Na2ThF6 in P321, neutral F vacancy (12-fold site), 27-atom cell; CAM-B3LYP; computed widest gap near the Fermi level 6.827 eV; computed gap between filled and empty levels 4.581 eV; net spin moment of the cell 1 μB; largest spin moment on one atom 0.094 μB
scheelite-type scandium vanadate(101) surface in I4₁/a, 8.8 Å thick; DFT-HSE06; computed smallest direct gap 4.493 eV; vs measured: bulk ScVO4 (I41/amd): optical gap = 3.49 eV (77 K, lowest band of the luminescence excitation spectrum)
Nb₃SSe in Cmcm; r2SCAN+D3(BJ) (remark: doubtful); energy of mixing from Nb3Se2 and Nb3S2 in the I4/mmm structure 5.365 meV/atom
Cd₇Se₅Te₃Zn in P3m1; DFT-HSE06; computed widest gap near the Fermi level 0.931 eV; computed gap between filled and empty levels 0.931 eV